simple cubic bismuth | PBE | volume per atom 35.2 Å³/atom; vs lab value: Bi (R-3m): volume = 35.38 Å³/atom (diffraction)